Simulation summary

When K3Al2As3 (P21/m) is measured, the volume is 27.73 Å³/atom (293 K, diffraction). With r2SCAN meta-GGA, we obtain for K3Al2As3 (space group P2_1/m, no. 11) a cell volume per atom of 28 A^3/atom.
Calculations on Tl6PbI8 (space group R-3, no. 148) with r2SCAN+rVV10 yield a cell volume per atom of 42 A^3/atom.
With DD-r2SCANH with spin-orbit coupling, we obtain for CuAlTeSe (space group I2_12_12_1, no. 24) a calculated Eg of 1.9 eV.
Calculations on perovskite SmCrO3 with HSE06, on the structure from r2SCAN yield a high-frequency relative permittivity of 4.72.
With r2SCAN meta-GGA, we obtain for Ni3InGa2 (space group P6/mmm, no. 191) a net magnetization of 0.0 μ_B/atom.
Calculations on interstitial Sb in Co10GaB3 (space group Fm-3m) with r2SCAN meta-GGA (remark: with one Ga atom pushed out of its site) yield a change in cell volume induced by one extra antimony atom of 10.2 Å³.
With r2SCAN meta-GGA, we obtain for a (010)-oriented surface of BaTi4O9 (space group Pmmn, no. 59) a H2 adsorption energy ΔE_ads in the molecular state from r2SCAN of -0.11 eV.
Calculations on Cs2Te2 (space group Pbam, no. 55) with r2SCAN+rVV10 yield a ρ of 4.94 g/cm3, a formation energy with respect to competing phases of -43 meV per atom and an E_coh of 2.74 eV/atom.
With r2SCAN+U, we obtain for Cu9Co3B8O24 (space group P1, no. 1) a bulk elastic modulus of 105 GPa.
Calculations on an O interstitial defect in Cu7Ag (space group Pmmm, no. 47) with r2SCAN meta-GGA yield a binding energy Eb of one inserted O atom of 0.22 eV, a change in cell volume induced by one extra oxygen atom of 11.0 Å³ and an O-induced change in net cell magnetic moment (one atom added) of 0.00 μB.
Calculations on orthorhombic ZnSnN2 (space group Pna2_1, no. 33) with HSE06 hybrid DFT yield a net magnetization of 0.0 μ_B/atom.
Calculations on L12 NbZn3 (space group Pm-3m, no. 221) with DFT (PBEsol) yield a ρ of 8.23 g/cm3, a formation energy with respect to competing phases of -30 meV per atom and a DOS at EF of 0.33 per eV per atom.